## tetragonal TaSbO<sub>5</sub> (I4mm)
DFT-PBEsol results
lattice constant a: 5.297 Å
lattice constant c: 9.255 Å
density: 4.895 g/cm³
mean distance to the nearest neighbour: 1.902 Å

## monoclinic SiMo<sub>4</sub>Ge<sub>7</sub> (Pm), (001)-plane biaxial strain: +1%
DFT-PBEsol results
lattice constant a: 6.342 Å
lattice constant b: 3.456 Å
lattice constant c: 8.469 Å
density: 8.234 g/cm³
mean distance to the nearest neighbour: 2.575 Å
shortest distance from Si to its first shell of neighbours: 2.499 Å

## YAl2Si2 (P-3m1), +1.2% uniaxial strain along [1-100]
DFT-r2SCAN results
lattice constant a: 4.214 Å
lattice constant c: 6.584 Å
density: 3.290 g/cm³
mean distance to the nearest neighbour: 2.594 Å
shortest distance from Al to its first shell of neighbours: 2.500 Å
longest distance from Al to its first shell of neighbours: 2.511 Å
expt.: unstrained YAl2Si2 (P-3m1): a = 4.195, c = 6.581 Å (diffraction)

## orthorhombic GaAlN<sub>2</sub> (Pmn2<sub>1</sub>), +2.4% uniaxial strain parallel to [100]
DFT-PBE results
lattice constant a: 3.248 Å
lattice constant b: 5.454 Å
lattice constant c: 5.115 Å
density: 4.571 g/cm³
mean distance to the nearest neighbour: 1.922 Å
shortest distance from Al to its first shell of neighbours: 1.898 Å

## monoclinic Be<sub>2</sub>MgZn<sub>2</sub>O<sub>5</sub> (Cm), (001)-plane biaxial strain: +3%
DFT-PBEsol results
lattice constant a: 16.55 Å
lattice constant b: 3.074 Å
lattice constant c: 3.946 Å
density: 4.324 g/cm³
mean distance to the nearest neighbour: 1.774 Å
shortest distance from Zn to its first shell of neighbours: 1.964 Å

## orthorhombic Hf<sub>2</sub>TiNb<sub>2</sub>N<sub>5</sub> (Immm), (010)-plane biaxial strain: +1.5%
DFT-PBEsol results
lattice constant a: 3.156 Å
lattice constant b: 4.373 Å
lattice constant c: 15.76 Å
density: 10.09 g/cm³
mean distance to the nearest neighbour: 2.185 Å
shortest distance from Ti to its first shell of neighbours: 2.177 Å

## 4H-SiC (P63mc)
DFT (LDA) results
lattice constant a: 3.066 Å
lattice constant c: 10.04 Å
density: 3.259 g/cm³
mean distance to the nearest neighbour: 1.877 Å
expt.: a = 3.081, c = 10.085 Å (4H), density = 3.21 g/cm³ (mixed 4H and 6H, ceramic, sintered with 1.5 wt% C added, about 0.6 wt% O in powder)

## tetragonal Pt<sub>5</sub>InP (P4/mmm), (110)-plane biaxial strain: -1%
DFT-PBE results
lattice constant a: 3.991 Å
lattice constant c: 7.006 Å
density: 16.69 g/cm³
mean distance to the nearest neighbour: 2.548 Å
shortest distance from In to its first shell of neighbours: 2.797 Å
longest distance from In to its first shell of neighbours: 2.886 Å
expt.: unstrained Pt5InP (P4/mmm): a = 3.95, c = 6.981 Å (powder, Rietveld refinement)

## hexagonal Ti<sub>6</sub>AlSiC<sub>4</sub> (P-6m2)
DFT-PBE results
lattice constant a: 3.078 Å
lattice constant c: 18.18 Å
density: 4.348 g/cm³
mean distance to the nearest neighbour: 2.221 Å
shortest distance from Ti to its first shell of neighbours: 2.077 Å
longest distance from Ti to its first shell of neighbours: 2.203 Å
expt.: Ti3Si0.5Al0.5C2 (alloy, P63/mmc): density = 4.35 g/cm³ (polycrystal, 298 K)

## Pd3Ni3Mn2N2 (P4mm)
DFT-PBE results
lattice constant a: 4.005 Å
lattice constant c: 7.909 Å
density: 8.290 g/cm³
mean distance to the nearest neighbour: 2.103 Å
shortest distance from N to its first shell of neighbours: 1.832 Å
longest distance from N to its first shell of neighbours: 2.142 Å

## monoclinic LuGaO<sub>3</sub> (C2/m)
DFT-PBE results
lattice constant a: 11.43 Å
lattice constant b: 3.248 Å
lattice constant c: 7.001 Å
density: 7.749 g/cm³
mean distance to the nearest neighbour: 2.015 Å
β of the conventional cell: 105.2 °
expt.: LuGaO3 (phase not stated): density = 8.8 g/cm³

## B2 LiMg (Pm-3m)
DFT-PBEsol results
lattice constant a: 3.415 Å
density: 1.302 g/cm³
mean distance to the nearest neighbour: 2.958 Å

## monoclinic SnSi<sub>4</sub> (Cm), (010)-plane biaxial strain: -0.5%
DFT-PBE results
lattice constant a: 13.29 Å
lattice constant b: 4.035 Å
lattice constant c: 9.805 Å
density: 3.350 g/cm³
mean distance to the nearest neighbour: 2.402 Å
shortest distance from Sn to its first shell of neighbours: 2.560 Å

## orthorhombic Ta<sub>2</sub>W<sub>3</sub>Ge<sub>2</sub>Si<sub>8</sub> (Fmm2), (001)-plane biaxial strain: +3%
DFT-r2SCAN results
lattice constant a: 4.747 Å
lattice constant b: 23.73 Å
lattice constant c: 7.914 Å
density: 9.563 g/cm³
mean distance to the nearest neighbour: 2.616 Å
shortest distance from Ta to its first shell of neighbours: 2.654 Å

## WMo2 (P-3m1), +2.4% uniaxial strain along [0001]
DFT-PBEsol results
lattice constant a: 4.403 Å
lattice constant c: 2.785 Å
density: 13.34 g/cm³
mean distance to the nearest neighbour: 2.705 Å
shortest distance from W to its first shell of neighbours: 2.708 Å
longest distance from W to its first shell of neighbours: 2.785 Å

## triclinic V<sub>2</sub>InSbO<sub>6</sub> (P1)
PBE+U results
lattice constant a: 5.431 Å
lattice constant b: 5.435 Å
lattice constant c: 5.733 Å

## ilmenite-type MgSnO3 (R-3)
DFT-PBE results
lattice constant a: 5.329 Å
lattice constant c: 14.29 Å
density: 5.417 g/cm³
mean distance to the nearest neighbour: 2.063 Å
expt.: a = 5.25, c = 14.09 Å (ilmenite, X-ray diffraction)

## trigonal MgCo<sub>6</sub>Si<sub>4</sub>Ge<sub>2</sub> (P3m1), (0001)-plane biaxial strain: +1%
DFT-PBEsol results
lattice constant a: 4.945 Å
lattice constant c: 7.436 Å
density: 6.702 g/cm³
mean distance to the nearest neighbour: 2.350 Å
shortest distance from Ge to its first shell of neighbours: 2.369 Å
longest distance from Ge to its first shell of neighbours: 2.581 Å

## HfTeF2 (P4/mmm), +1% biaxial strain in the (001) plane
DFT-PBEsol results
lattice constant a: 4.145 Å
lattice constant c: 5.467 Å
density: 6.082 g/cm³
mean distance to the nearest neighbour: 2.238 Å
shortest distance from Hf to its first shell of neighbours: 2.073 Å
longest distance from Hf to its first shell of neighbours: 2.073 Å

## Nb2Ru4CuAl3 (Amm2), +0.8% biaxial strain in the (010) plane
DFT-r2SCAN results
lattice constant a: 3.113 Å
lattice constant b: 4.242 Å
lattice constant c: 21.86 Å
density: 8.449 g/cm³
mean distance to the nearest neighbour: 2.599 Å
shortest distance from Ru to its first shell of neighbours: 2.588 Å

## rhombohedral SnSiGe<sub>2</sub> (R3m)
DFT-PBEsol results
lattice constant a: 4.121 Å
lattice constant c: 20.26 Å
density: 4.882 g/cm³
mean distance to the nearest neighbour: 2.464 Å

## In3Ga2As2Sb3 (Cm), +0.75% uniaxial strain along [100]
DFT-PBEsol results
lattice constant a: 14.64 Å
lattice constant b: 4.361 Å
lattice constant c: 10.70 Å
density: 5.615 g/cm³
mean distance to the nearest neighbour: 2.596 Å
shortest distance from As to its first shell of neighbours: 2.478 Å

## tetragonal Ga<sub>2</sub>AlPAs<sub>2</sub> (I-4m2)
DFT-PBEsol results
lattice constant a: 3.956 Å
lattice constant c: 16.76 Å
density: 4.396 g/cm³
mean distance to the nearest neighbour: 2.411 Å

## tetragonal Ba<sub>2</sub>SbTaO<sub>6</sub> (P4/mmm), at 8 GPa
DFT-PBE results
lattice constant a: 4.165 Å
lattice constant c: 8.415 Å
density: 7.658 g/cm³
mean distance to the nearest neighbour: 2.212 Å
mean distance from the Ba site to its 12 nearest neighbours: 2.957 Å